Crystal, Symmetry, Case, Functional, Remark, Result, measured
Tl₃Cr₂SbO₆, C2/m, -, r²SCAN, -, largest local magnetic moment (spin contribution) 2.900 μB, -
CdMnO₂, R3̄m, (0001)-plane biaxial strain: -2.4%, GGA-PBE, doubtful, density of states within about 0.2 eV of the Fermi energy 0.195 states/eV per atom; spin polarization near the Fermi level 83.12 %, -
Fe2CoNi, P-6m2, -, GGA-PBEsol, -, heat of formation 0.07 eV atom⁻¹, -
Ca₃MnGe₂O₈, C2/c, -, PBE+U, -, heat of formation -2.72 eV atom⁻¹, -
Hf₃ZrS₃Se₅, P3m1, (0001)-plane biaxial strain: +3.6%, PBE+D3(BJ), -, CBM effective mass 0.59 m_e, -
Ca₄Mn₂O₇, Cmce, -, PBE+U, -, average volume per atom 12.9 Å³/atom, -
GaSe, -, ultrathin sheet, PET-MAD-S 1.6 (machine-learned potential), without LO-TO splitting, highest phonon wavenumber at q = 0 (without LO–TO splitting) 299 cm-1, -
SnO₂, I4̄2d, -, HSE06, -, computed bandgap energy 4.01 eV, SnO2 (P42/mnm): band gap 3.5 eV (n-type electrode)
AuAg₃, Cmmm, under uniaxial strain of +3% in the [001] direction, GGA-PBE, -, longest Ag bond length in the first coordination shell 2.995 Å; mean lateral strain ε_lat -1.125 %, -
Pt₂Ni₂GeSi₃, Pm, "uniaxial ε_[100] = +2%, ε⊥ = 0", PET-OMat-S (machine-learned potential), -, strain energy per atom 3.825 meV per atom; uniaxial tensile stress (negative in compression) 4.334 GPa, -
monoclinic HfO₂, P2₁/c, -, r²SCAN, -, cell parameter a 5.093 Å; cell length b 5.159 Å; length of lattice vector c 5.269 Å; density 10.24 g/cc; mean nearest-neighbour distance 2.066 Å; lattice angle β of the conventional cell 99.48 deg, "a = 5.116, b = 5.172, c = 5.295 Å (on the paper's own axes), density 10.3 g/cm³ (monoclinic, powder)"
Fe₃Ni₃AlSb, Amm2, (001)-plane biaxial strain: +0.75%, GGA-PBE, -, density of states within about 0.2 eV of the Fermi energy 0.799 states/eV per atom; spin polarization near the Fermi level -32.27 %; largest local magnetic moment (spin contribution) 2.047 μB, -
Ga2AlAs3, P3m1, +1% uniaxial strain along [11-20], GW (G0W0 from PBE), -, computed bandgap energy 1.08 eV, -
NaSnP, P4/nmm, -, r²SCAN, -, heat of formation -0.08 eV atom⁻¹, -
CoNiAu2Sn4, C2/m, -, r²SCAN, -, heat of formation -0.13 eV atom⁻¹, -
Fe₄CoNi₅, P4/mmm, fixed Fe₄CoPt₅ cell, GGA-PBEsol, -, mean nearest-neighbour distance 2.642 Å; average Ni-site bond length (12 nearest neighbors) 2.662 Å, -
Nb3AlC2, P63/mmc, -, PET-OMat-S (machine-learned potential), -, heat of formation -0.55 eV atom⁻¹, -
Sr₂TiMnS₆, Fm3̄m, -, LDA, -, net spin moment 0.28 Bohr magnetons per atom, -
Sr₃LaCr₂O₈, Amm2, -, PBE+U, -, heat of formation -2.98 eV atom⁻¹, -
BiNbO₄, Cmmm, -, PET-OMat-S (machine-learned potential), -, average volume per atom 14.7 Å³/atom, BiNbO4 (P-1): volume 13.55 Å³/atom (diffraction)
MgZn₄S₅, R3m, under uniaxial strain of -2.4% in the [112̄0] direction, optB88-vdW, -, computed smallest direct gap 2.366 eV, -
fersmite (CaNb₂O₆), -, -, LDA, -, longest O bond length in the first coordination shell 2.056 Å, -
HfTi₃O₈, C2/m, under uniaxial strain of -0.8% in the [001] direction, GFN1-xTB (tight binding), -, directionally averaged hole effective mass (harmonic mean) 0.801 m_e; strain energy per atom 0.248 meV per atom; uniaxial tensile stress (negative in compression) -1.001 GPa, -
CdHgSe₂, P3m1, fixed CdHgS₂ cell, Stillinger-Weber (force field), -, GH 26.37 GPa; Hill-averaged Young's modulus 70.51 GPa; c11 109.2 GPa; c12 55.14 GPa; c13 51.55 GPa; c33 113.3 GPa, -
Mg3InAlO6, R3m, -, GGA-PBEsol, -, heat of formation -2.59 eV atom⁻¹, -
Ni₃Sb, P6₃/mmc, -, LDA, -, computed bandgap energy 0.00 eV, -
Ta₃NbO₁₀, Pm, (001)-plane biaxial strain: -3.6%, GGA-PBEsol, -, longest O bond length in the first coordination shell 2.159 Å, -
TaNbRu6, P4/mmm, +0.75% uniaxial strain along [100], GGA-PBEsol, -, average volume per atom 14.3 Å³/atom, -
Cu2NF, P-4m2, at 5 GPa, revPBE+D3, -, average volume per atom 11.2 Å³/atom, -
Ta₄WTiC₆, C2/m, -, LDA, -, density of states within about 0.4 eV of the Fermi energy 0.334 states/eV per atom, -
SnGeO₄, P2₁/c, (001)-plane biaxial strain: -0.5%, rigid-ion Morse (force field), -, strain energy per atom 0.786 meV per atom; mean in-plane stress σ∥ (positive = tensile) -2.389 GPa, -
NiPS3, C2/m, +3% uniaxial strain along [100], PBE+D3(BJ), not the ground state, cell parameter a 5.935 Å; cell length b 9.895 Å; length of lattice vector c 6.447 Å; density 3.435 g/cc; mean nearest-neighbour distance 2.123 Å; d_min(S–first shell) 2.049 Å, "NiPS3 (monoclinic layered, C2/m): a = 5.816, b = 10.074, c = 6.621 Å (single crystal, 293 K, single-crystal XRD, on the paper's own axes)"